Calculated properties

chalcopyrite MgSiN2; DFT-PBEsol; volume 10.6 Å³ per atom
Pb2HfTiO6 (Pmm2), -1% biaxial strain in the (001) plane; DFT-PBE; volume 14.0 Å³ per atom
ZrSeTe (P3m1, trigonal), P = 2 GPa; PBE+rVV10L; volume 26.2 Å³ per atom
CdZnSSe (Pmm2, orthorhombic), P = 1.5 GPa; Stillinger-Weber (force field); volume 23.3 Å³ per atom
ordered NbGe0.5Sn0.5 (P-6m2, hexagonal); DFT-PBEsol; volume 25.4 Å³ per atom
CsZn4As3 (P4/mmm); PET-OMAD-S (machine-learned potential); volume 22.5 Å³ per atom [experiment: volume = 23.08 Å³/atom (200 K, diffraction)]
Pb3ZrNb2O9 (P4mm, tetragonal), uniaxial strain ∥ [001]: -0.8%; MACE-MPA-0 (machine-learned potential); volume 14.4 Å³ per atom
ordered Ga0.5Al1.5O3 (R-3, rhombohedral); MACE-MPA-0+D3(BJ) (machine-learned potential); volume 9.5 Å³ per atom
6H-SiC, biaxially strained by +2% in the (10-10) plane; DFT-PBE; volume 10.8 Å³ per atom [experiment: unstrained SiC (6-layer polytype, P63mc): volume = 10.36 Å³/atom (diffraction)]
NbMoSSe3 (P3m1, trigonal); GFN1-xTB (tight binding) (remark: doubtful: it relaxed to a cell whose proportions differ from the given one's by over 8%); volume 18.2 Å³ per atom
GaAlPSb (R3m, rhombohedral), biaxially strained by -1.5% in the (0001) plane; MACE-MPA-0 (machine-learned potential); volume 24.7 Å³ per atom
Cs2CuAlI6 (P4/mmm, tetragonal); DFT-PBE; volume 39.2 Å³ per atom
LiYPCl (R3m, rhombohedral); PBE+D3(BJ); volume 21.2 Å³ per atom
SiO2 (I41/amd, tetragonal), uniaxial strain ∥ [100]: -0.8%; non-SCC DFTB (tight binding); volume 8.2 Å³ per atom [experiment: unstrained SiO2 (P3221): volume = 12.58 Å³/atom (298 K, diffraction)]
ordered ZnS0.75Te0.25 (Cm, monoclinic); DFT-r2SCAN; volume 21.7 Å³ per atom
WReS2Se2 (P3m1, trigonal); PBE+D3(BJ); volume 18.1 Å³ per atom
WS2 (P21/c, monoclinic); PET-OMAD-S (machine-learned potential); volume 16.7 Å³ per atom [experiment: WS2 (R3m): volume = 17.74 Å³/atom (diffraction)]
Cu2SiO4 (I41/amd); MACE-MPA-0 (machine-learned potential) (remark: doubtful: it relaxed to a cell whose proportions differ from the given one's by over 8%); volume 11.7 Å³ per atom
hexagonal NiSe (P63/mmc), -1% biaxial strain in the (0001) plane; DFT-PBE; volume 15.3 Å³ per atom [experiment: unstrained NiSe (P63/mmc): volume = 15.55 Å³/atom (diffraction)]
Mg2Cd4S3Se3 (P3m1, trigonal), P = 6 GPa; PET-MAD-S 1.6 (machine-learned potential); volume 23.9 Å³ per atom
CaLa2TiO6 (P21/c, monoclinic); DFT-PBE; volume 13.9 Å³ per atom
GeSi3 (Pmc21); DFT (LDA); volume 20.0 Å³ per atom
HfWO5 (Pmn21, orthorhombic); MACE-MPA-0 (machine-learned potential); volume 14.7 Å³ per atom
La2NiSnO6 (P21/c, monoclinic), biaxially strained by +1% in the (001) plane; DFT-PBE; volume 13.4 Å³ per atom